- Ca2InN in Cmcm: DFT-HSE06 calculated Eg 0.00 eV [experimental value: band gap 0 eV (a metal, no gap)]
- Ni5PtBe4 in P4/nmm: DFT-PBE calculated Eg 0.00 eV
- CuScO3 in P6_3/mmc: DFT-r2SCAN calculated Eg 0.00 eV
- ThAu2 in P6/mmm: DFT-r2SCAN calculated Eg 0.00 eV
- PbBr3 in P2_1/c: r2SCAN+rVV10 calculated Eg 1.95 eV
- BaAl2Te4 in P4/nbm: DFT-HSE06 calculated Eg 2.26 eV
- Ti5AlGe2 in Cmcm: DFT-r2SCAN calculated Eg 0.00 eV
- Rb2SbCl6 in P4/mmm: DFT-HSE06 calculated Eg 0.83 eV
- ScB6S4 in R-3: DFT-HSE06 calculated Eg 1.44 eV
- Sr3SiO5 in P4/ncc: DFT-r2SCAN calculated Eg 4.65 eV
- LiBaBi in P63/mmc: r2SCAN+rVV10 calculated Eg 0.92 eV
- LuInO3 in R-3: DFT-HSE06 calculated Eg 4.41 eV
- LiBaIn2I5 in Cmc2_1: r2SCAN+rVV10 calculated Eg 2.44 eV
- PaAu2Pb in Fm-3m: DFT-r2SCAN calculated Eg 0.00 eV
- rock-salt KCl in Fm-3m: r2SCAN+rVV10 calculated Eg 5.82 eV [experimental value: band gap 8.4 eV (rocksalt)]
- BiSCl in P21/m: DFT-HSE06 calculated Eg 2.06 eV [experimental value: BiSCl (Pnma): band gap 1.89 eV (experimental value quoted from Springer Materials)]
- RbTa2Se4 in P-6m2: DFT-PBE calculated Eg 0.00 eV
- NaLaS2 in C2: DFT-HSE06 calculated Eg 3.19 eV
- Li5AlO4 in Pmmn: DD-r2SCANH calculated Eg 9.04 eV
- LiMgAs in F-43m: DFT-HSE06 calculated Eg 1.94 eV
- BeSiN2 in P4_12_12: DD-r2SCANH calculated Eg 7.49 eV
- CsPt2Au in C2/m: DFT-r2SCAN calculated Eg 0.00 eV
- β-Li3PO4: DD-r2SCANH calculated Eg 10.64 eV [experimental value: Li3PO4 (Pnma): optical gap 8.37 eV (single crystal, 78 K, optical absorption edge at K = 100 cm-1)]
- ErSF in P4/nmm: DFT-HSE06 (remark: 4f levels left out) calculated Eg 2.23 eV